Simulation summary

formula, space group, system, theory, remark, result, lab value
MgB2TiO6, No. 148, -, AM05, -, theoretical maximum gap around the Fermi energy 2.803 eV; theoretical energy gap between occupied and unoccupied states 2.803 eV, -
MgV2O6, C2/m, -, PBEsol0, -, theoretical maximum gap around the Fermi energy 4.741 eV; theoretical energy gap between occupied and unoccupied states 4.741 eV, -
CuPt-ordered InAlP2, R3m, "Si substituting for Al, 1 in 7", HSE03, "doubtful: the k-mesh, or the interpolation on it, may be too coarse", theoretical maximum gap around the Fermi energy 1.696 eV; total spin moment per cell 0.000 μ_B; largest local spin magnetic moment μ_spin 0.000 μ_B, "Al0.5In0.5P (alloy, F-43m): smallest direct gap 2.61 eV (film, 6e+17 carriers per cm³, p-type cladding layer in laser structure, photoreflectance)"
La3FeO6, No. 146, "P replacing O (next to 1 Fe and 3 La), 1 in 18", HSE06 hybrid DFT, -, theoretical maximum gap around the Fermi energy 1.477 eV; theoretical energy gap between occupied and unoccupied states 1.477 eV; total spin moment per cell 12 μ_B; largest local spin magnetic moment μ_spin 3.916 μ_B, -
NbSeSBr2, No. 12, -, HSE06@PBE, -, theoretical maximum gap around the Fermi energy 1.554 eV; theoretical energy gap between occupied and unoccupied states 1.554 eV, -
Na2Ag2SeTe, No. 99, -, SCAN, -, theoretical maximum gap around the Fermi energy 0.531 eV; theoretical energy gap between occupied and unoccupied states 0.531 eV, -
CaMn2O4, No. 70, "Co replacing Mn, 1 in 8", WC, -, theoretical maximum gap around the Fermi energy 0.208 eV; theoretical energy gap between occupied and unoccupied states 0.000 eV, -
LiZnN, No. 216, "Hg replacing Li, 1 in 16", r²SCAN+D3(BJ), -, theoretical maximum gap around the Fermi energy 0.846 eV; theoretical energy gap between occupied and unoccupied states 0.000 eV, undoped LiZnN (F-43m): band gap 1.98 eV (photoacoustic spectroscopy)
InGaMgO4, No. 160, "neutral In on the Ga site, 28-atom cell", DFT (PBE), -, theoretical maximum gap around the Fermi energy 1.868 eV; theoretical energy gap between occupied and unoccupied states 1.868 eV, -
ordered Si0.5Ge0.25Sn0.25, No. 115, under +2.4% of biaxial strain in the (001) plane, PBEsol0, -, theoretical maximum gap around the Fermi energy 1.138 eV; theoretical energy gap between occupied and unoccupied states 1.138 eV, -
Sr2HfO4, P42/ncm, -, DFT (PBEsol), -, theoretical maximum gap around the Fermi energy 3.742 eV; theoretical energy gap between occupied and unoccupied states 3.742 eV, -
BiSbSeTe2, -, "P substituting for Se in a sheet, 1 in 4", DFT (PBE), -, theoretical maximum gap around the Fermi energy 0.532 eV; theoretical energy gap between occupied and unoccupied states 0.000 eV, -
CsYCdSe3, Cmcm, "neutral Cd vacancy, 36-atom cell", PW91, "doubtful: the moment doesn't fit the electron count, so bands are partly filled on this k-mesh", theoretical maximum gap around the Fermi energy 2.087 eV; theoretical energy gap between occupied and unoccupied states 0.000 eV, "CsYCdSe3 (Cmcm): optical gap 2.54 eV (for light along the 11.1 Å axis, at an unstated temperature, by optical absorption, on a single crystal)"
Ga2Al3P3As2, No. 44, "neutral Ga on the As site, 30-atom cell", DFT (PBEsol), "doubtful: the moment doesn't fit the electron count, so bands are partly filled on this k-mesh", theoretical maximum gap around the Fermi energy 0.333 eV; theoretical energy gap between occupied and unoccupied states 0.000 eV, -
HfSnS4, I-4, "Mo substituting for Sn, 1 in 5", DFT (PBE), -, theoretical maximum gap around the Fermi energy 1.276 eV; theoretical energy gap between occupied and unoccupied states 0.099 eV, -
Mg2Cd2HgTe5, R3m, -, DFT (PBEsol), -, theoretical maximum gap around the Fermi energy 0.508 eV; theoretical energy gap between occupied and unoccupied states 0.508 eV, -